First-principles data

At the DFT (PBE) level, C2 N4 Nb3 Ta3 (space group Pm, No. 6) shows a minimum first-shell coordination distance d_min of Ta of 2.042 angstrom and a longest Ta–neighbour distance in the first coordination sphere of 2.196 angstrom.
At the DFT (PBE) level, Cd1 Hg1 Se1 Te1 (space group Pmm2, No. 25) shows a lowest zone-centre optic mode frequency (negative when imaginary) of 24.01 cm^-1.
At the r²SCAN+D3(BJ)-ATM level, SnPt3SSe7 (space group Pm) (remark: doubtful: it relaxed to a cell whose proportions differ from the given one's by over 8%) shows an enthalpy of formation of -0.46 eV per atom.
According to WC, Ti3AlN4 (space group P3m1) has an electronic density of states near the Fermi level (within about 0.2 eV) of 0.605 states/eV per atom.
At the vdW-DF level, rhombohedral LaAlO3 (space group R-3c, No. 167) (+3% [0001] uniaxial strain) shows a strain energy per atom of 10.41 meV atom⁻¹ and a uniaxial stress (tension positive) of 9.604 GPa.
At the PET-OMAD-S (machine-learned potential) level, Ca1 Li1 Sn1 (space group P6_3/mmc, No. 194) shows a cell volume per atom of 25.4 Å³/atom.
At the DFT (PBEsol) level, Hf3 O8 Zr1 (space group P-4m2, No. 115) (+2% isotropic strain within the (100) plane) shows a c of 10.51 angstrom, a crystal density of 9.315 g/cm³, a mean nearest-neighbour distance of 2.059 angstrom, a minimum first-shell coordination distance d_min of Hf of 2.046 angstrom, a longest Hf–neighbour distance in the first coordination sphere of 2.080 angstrom and a strain perpendicular to the (100) plane of -1.523 %.
At the DFT (PBEsol) level, O4 Ti1 Zr1 (space group Cmmm, No. 65) (-2% isotropic strain within the (001) plane) (remark: doubtful) shows an average electron effective mass of 0.95 m_e.
According to DFT (PBE), TiSi2O6 (space group C222) (+1% biaxial strain in the (001) plane) has a longest Si–neighbour distance in the first coordination sphere of 1.644 angstrom and a strain perpendicular to the (001) plane of -1.262 %.
At the DFT (r2SCAN) level, Hf1 Si2 Ti1 (space group Pmn2_1, No. 31) shows an electronic density of states near the Fermi level (within about 0.2 eV) of 0.237 states/eV per atom.
At the DFT (r2SCAN) level, F7 Fe3 Li3 O1 (space group Cc, No. 9) shows a net magnetization of 0.00 μB per atom.
According to DFT-LDA, B2 TiOs (space group Pm-3m) has an elastic tensor component C44 of 128.1 GPa, a Poisson's ratio from the Hill-averaged bulk and shear moduli of 0.280, an isotropic aggregate V_P of 5.807 km s⁻¹, a polycrystalline transverse sound velocity of 3.210 km s⁻¹ and a Debye characteristic temperature from elastic data of 441.7 K.
According to rSCAN, a 2D form of Al1 N1 has an electron affinity χ of 2.22 eV.
According to DFT (PBE), Ba2 Ca1 Hf3 O9 (space group Amm2, No. 38) (+2.4% [100] uniaxial strain) has a strain energy per atom of 6.510 meV atom⁻¹ and a uniaxial stress (tension positive) of 5.983 GPa.
At the DFT (PBEsol) level, GaIn3O6 (space group Cm) shows a cell volume per atom of 12.7 Å³/atom.
According to DFT (PBEsol), wurtzite CdS (space group P63mc) has an E − E_ZB of -1.61 meV atom⁻¹.
According to AM05, Mn1 P1 V1 (space group P4/nmm, No. 129) has a calculated E_gap of 0.00 eV.
According to DFT (r2SCAN), eta-Hf3N2 has an electronic density of states near the Fermi level (within about 0.2 eV) of 0.255 states/eV per atom.
At the DFT (r2SCAN) level, Pb2HfTiO6 (space group Pmm2) (remark: without LO-TO splitting) shows a highest optical phonon frequency at Γ of 729 cm^-1.
When unstrained BeO (wurtzite, P63mc) is measured, the band gap is 10.6 eV. According to DFT (PBEsol), bromellite (BeO) (+1.6% uniaxial deformation along [0001], cell otherwise fixed) has a calculated direct band gap of 7.286 eV.
According to DFT (PBEsol), Ag1 Cr1 Se1 Te1 (space group R3m, No. 160) has an enthalpy of formation of -0.17 eV per atom.
Experiment gives unstrained Ir (Fm-3m) a = 3.839 Å (293 K) and a density of 22.4 g/cm³ (298 K, rounded value). At the DFT (PBE) level, fcc Ir (space group Fm-3m) (+1.5% biaxial strain in the (111) plane) shows a cell parameter a of 3.899 angstrom, a crystal density of 21.54 g/cm³, a mean nearest-neighbour distance of 2.736 angstrom, a minimum first-shell coordination distance d_min of Ir of 2.736 angstrom, a longest Ir–neighbour distance in the first coordination sphere of 2.778 angstrom and a strain perpendicular to the (111) plane of -0.781 %.
According to vdW-DF-cx, Mn1 Pt1 Sb1 (space group I-4m2, No. 119) (remark: not the ground state; doubtful: it includes the strain energy of another functional's geometry) has an enthalpy of formation of -0.10 eV per atom.
Experiment gives I2 Nb1 O1 (C2) an optical gap of 1.74 eV (nanostructure, 100 nm, optical absorption). According to PBE0@PBE, I2 Nb1 O1 (space group C2, No. 5) (-2% [001] uniaxial strain) has a calculated E_gap of 2.28 eV.